| Formula | Symmetry | Case | Method | Remark | Result | measured |
|---|---|---|---|---|---|---|
| CuAl₂B₆ | C2/m | -2.4% biaxial strain in the (001) plane | PET-OMat-S (machine-learned potential) | - | mean atomic volume 8.3 Å³/atom | - |
| Cs2NaAuCl6 | I4/mmm | +2.4% biaxial strain in the (110) plane | DFT (PBEsol) | - | conduction-band effective mass 1.99 m0 | - |
| SiCO₄ | Cmmm | - | DFT-LDA | doubtful | directionally averaged hole effective mass (harmonic mean) 1.600 m0 | - |
| Y₂STe₂ | P6̄m2 | - | DFT (PBE) | - | mean atomic volume 34.2 Å³/atom | - |
| Li₅In₄ | P3̄m1 | +0.8% uniaxial strain along [11-20] | PET-OMAD-S (machine-learned potential) | - | energy relative to the unstrained structure 0.147 meV per atom; stress along the uniaxial loading direction (positive for tension) 0.319 GPa | - |
| luzonite Al₀.₂₅Ga₀.₇₅As | P4̄3m | - | WC | - | mean atomic volume 23.0 Å³/atom | - |
| TiSiC₂ | P3m1 | - | DFT (PBE) | - | frequency of the lowest Γ-point optical mode (negative values denote imaginary frequencies) 95.02 cm^-1 | - |
| 6H-SiC | P63mc | - | AM05 | - | energy difference ΔE with respect to the P3m1 phase -0.16 meV per atom | - |
| Sn2Si3Ge5 | R3m | -3% uniaxial strain along [1-100] | DFT (PBE) | - | density of states within about 0.2 eV of the Fermi energy 0.081 states/eV per atom; energy relative to the unstrained structure 6.689 meV per atom; stress along the uniaxial loading direction (positive for tension) -2.657 GPa | - |
| ordered WSe₁.₂₅Te₀.₇₅ | P3m1 | - | DFT-LDA | - | directionally averaged hole effective mass (harmonic mean) 1.125 m0 | - |
| Fe₃Co₂Pd | P3̄m1 | - | EAM (force field) | without LO-TO splitting | highest Γ-point phonon frequency 287 cm^-1 | - |
| ordered ZnS₀.₅Te₀.₅ | P3m1 | -2.25% biaxial strain in the (11-20) plane | DFT-LDA | doubtful: the gap is so narrow that the bands may be crossed or inverted | calculated E_g 0.10 eV | unstrained ZnS0.5Te0.5 (alloy): band gap = 2.36 eV |
| ScBi₂FeO₆ | R3 | +0.75% uniaxial strain along [0001] | DFT (PBE) | not the ground state | largest local spin magnetic moment μ_spin 4.138 μ_B | - |
| cubic BAs | F4̄3m | - | rev-vdW-DF2 | - | bulk modulus K 134 GPa | bulk modulus = 148 GPa (zinc blende) |
| HfSnSe₂Te₂ | - | 2D sheet | r2SCAN meta-GGA | - | work function Φ 5.61 eV | - |
| ordered HfS₀.₂₅Se₁.₂₅Te₀.₅ | P3m1 | on the lattice of Pt4SSe5Te2 | DFT (PBE) | - | density of states within about 0.4 eV of the Fermi energy 0.204 states/eV per atom | - |